DFT results

NiAgCu3 in Imm2, orthorhombic, (001)-plane biaxial strain: -1.5% by r2SCAN (remark: without LO-TO splitting) -> highest Γ-point phonon frequency 266 cm-1
SnBrI3 in P2_1, monoclinic by rVV10 (remark: without LO-TO splitting) -> highest Γ-point phonon frequency 233 cm-1
AlGeS2 in R-3m by PBEsol (remark: without LO-TO splitting) -> highest Γ-point phonon frequency 430 cm-1
In2AlAs2Bi in Imm2, orthorhombic by PET-OMat-S (machine-learned potential) (remark: without LO-TO splitting) -> highest Γ-point phonon frequency 299 cm-1
B2 PdCu, (111)-plane biaxial strain: -1.5% by MEAM (force field) (remark: without LO-TO splitting) -> highest Γ-point phonon frequency 193 cm-1
Eu2Cu2SiGe in P-6m2, on the lattice of Ca2Cu2SiGe by PBEsol (remark: without LO-TO splitting) -> highest Γ-point phonon frequency 311 cm-1
W2Pt in I4/mcm, tetragonal, fixed W2Co cell by r2SCAN (remark: without LO-TO splitting) -> highest Γ-point phonon frequency 389 cm-1
HfRuIrGa in F-43m, cubic by r2SCAN (remark: without LO-TO splitting) -> highest Γ-point phonon frequency 210 cm-1
YVO4 in I41/amd, +1.5% shear strain between [001] and [100] by HSE06 (remark: without LO-TO splitting) -> highest Γ-point phonon frequency 939 cm-1; vs expt.: unstrained YVO4 (I41/amd): highest zone-centre phonon 891 cm⁻¹ (powder, FT-Raman)
PdAl2 in Fm-3m by HSE06 (remark: without LO-TO splitting) -> highest Γ-point phonon frequency 278 cm-1
Au2ZnGa2 in P-3m1 by HSE06 (remark: without LO-TO splitting) -> highest Γ-point phonon frequency 225 cm-1
Ag2CdSnS3Se in Cm, monoclinic by PBEsol (remark: without LO-TO splitting) -> highest Γ-point phonon frequency 323 cm-1
half-Heusler TiPtGe, at p = 3 GPa by PBEsol (remark: without LO-TO splitting) -> highest Γ-point phonon frequency 256 cm-1
Y3Zn2Si in P4/mmm by r2SCAN (remark: without LO-TO splitting) -> highest Γ-point phonon frequency 251 cm-1
TaNi2Si2 in I4/mmm by r2SCAN (remark: without LO-TO splitting) -> highest Γ-point phonon frequency 566 cm-1
GeTiO4 in Cc, monoclinic, (100)-plane biaxial strain: -2% by HSE06 (remark: without LO-TO splitting) -> highest Γ-point phonon frequency 1041 cm-1